Compound	Space group	Case	lab value	Theory	Remark	Result
calcium sulfite	P21/c	-	-	HSE06	-	computed smallest direct gap 6.628 eV
Al2Hf2O7 (aluminum hafnium oxide)	C2/m	-	-	GW (G₀W₀@HSE06)	-	computed smallest direct gap 5.937 eV
tantalum pentoxide	Cmmm	-	Ta2O5 (Amm2): band gap 4.0 eV (powder, diffuse reflectance)	HSE06	-	computed smallest direct gap 4.288 eV
RbRhS2 (rubidium rhodium sulfide)	R-3m	-	-	TASK	-	computed smallest direct gap 1.753 eV
lead sulfide	Amm2	+1.5% biaxial strain in the (001) plane, other dimensions held	unstrained PbS (rocksalt, Fm-3m): smallest direct gap 0.41 eV (300 K, direct)	sX-LDA	-	computed smallest direct gap 0.956 eV
La2ScInO6	C2/m	-	-	evGW0@r²SCAN	-	computed smallest direct gap 6.381 eV
CdHg3Zn4S8 (cadmium mercury zinc sulfide)	P3m1	-	-	HSE06	-	computed smallest direct gap 1.298 eV
silver dicyanamide	Cmcm	+2% uniaxial strain along [001], other dimensions held	-	PBEsol	-	computed smallest direct gap 2.793 eV
C2Cl2FNS	P212121	-	-	LDA	-	computed smallest direct gap 3.683 eV
InGa5B2P8	R3m	-	-	HSE06	-	computed smallest direct gap 0.809 eV
corundum-type gallium oxide	-	+2.4% biaxial strain in the (10-10) plane, other dimensions held	unstrained Ga2O3 (α (corundum), R-3c): smallest direct gap 5.3 eV	r²SCAN	-	computed smallest direct gap 3.123 eV
Ag4TeO4S	P213	at 5 GPa	-	r²SCAN	-	computed smallest direct gap 1.530 eV
C10H22Cl4Se2Sn	C2/c	at 1 GPa	-	LDA	-	computed smallest direct gap 2.764 eV
SrPtCl6 (strontium platinum chloride)	R-3m	-	-	r²SCAN+D3(BJ)	-	computed smallest direct gap 1.888 eV
Cd6TiO8	Fm-3m	at 4 GPa	-	LC-ωPBE	-	computed smallest direct gap 6.992 eV
SnGe3Si6	I-4m2	-	-	HSEsol	-	computed smallest direct gap 0.787 eV
Cd6ZnS2Se5	R3m	-2.4% biaxial strain in the (0001) plane	-	HSE06	-	computed smallest direct gap 1.544 eV
Ba3Bi2As4 (barium bismuth arsenide)	C2/c	on the lattice of Ba3Bi2P4	-	HSE06	doubtful: the k-points may have missed a band edge, or a crossing of bands	computed smallest direct gap 0.255 eV
YZrNO2	I212121	at 8 GPa	-	DD-r²SCANH	-	computed smallest direct gap 4.461 eV
Ca2Ga2O5 (calcium gallium oxide)	Ima2	+2.4% uniaxial strain along [010]	-	HSE06	-	computed smallest direct gap 3.792 eV; median energy of the optical transitions 10.80 eV
InB3N4	Cm	-	-	WC	-	computed smallest direct gap 0.166 eV
AsSe	P21/c	at 4 GPa	-	LDA	-	computed smallest direct gap 0.878 eV
CS14	R-3m	at 1.5 GPa	-	TASK	-	computed smallest direct gap 3.178 eV
cadmium sulfide	P63mc	started as P63mc	CdS (sphalerite, F-43m): band gap 2.42 eV (298 K)	r²SCAN0	-	computed smallest direct gap 3.157 eV